Calculated properties

When Sr2Ag3In [Cm, monoclinic] (on the lattice of Ba2Ag3In) is calculated with DFT (PBEsol), the computed energy band gap is 0.00 eV.
When TaTi3Mo4 [Pmmm] is calculated with HSE12s, the computed energy band gap is 0.00 eV.
We ran PBEsol+D3(BJ) on AgAlSe2 [P3m1, trigonal] (+0.75% uniaxial strain along [1-100]) and found that its computed energy band gap is 0.95 eV. Experiment gives unstrained AgAlSe2 (I-42d) a band gap of 2.55 eV.
We ran HSE06 hybrid DFT on FrKI2 [R-3m] (-3% biaxial strain in the (0001) plane) and found that its computed energy band gap is 4.55 eV.
We ran RS-DDH on HgZn3SeS3 [Pmm2] and found that its computed energy band gap is 2.18 eV.
When In3GaN4 [I-42m, tetragonal] (+3% biaxial strain in the (001) plane, other dimensions held) is calculated with TASK, the computed energy band gap is 0.49 eV.
We ran SOGGA on VNbMoP3 [R3, rhombohedral] (-1.6% biaxial strain in the (0001) plane) and found that its computed energy band gap is 0.00 eV.
We ran HSE06 hybrid DFT on Na3Ba3P2Sb [P-62m, hexagonal] and found that its computed energy band gap is 1.60 eV.
We ran r2SCAN+D3(BJ)-ATM on InGaO3 [Cmc21] and found that its computed energy band gap is 2.25 eV. As measured, InGaO3 (β-Ga2O3 type, C2/m) has a band gap of 3.3 eV (approximate).
When SrYPtGa [Amm2, orthorhombic] (on the lattice of CaYPtGa) is calculated with DFT (PBEsol), the computed energy band gap is 0.00 eV.
We ran vdW-DF-cx on Ag4Al3 [Immm, orthorhombic] (+2% biaxial strain in the (001) plane, other dimensions held) and found that its computed energy band gap is 0.00 eV.
When WGaS4 [C2/m] is calculated with HSE06 hybrid DFT, the computed energy band gap is 0.50 eV.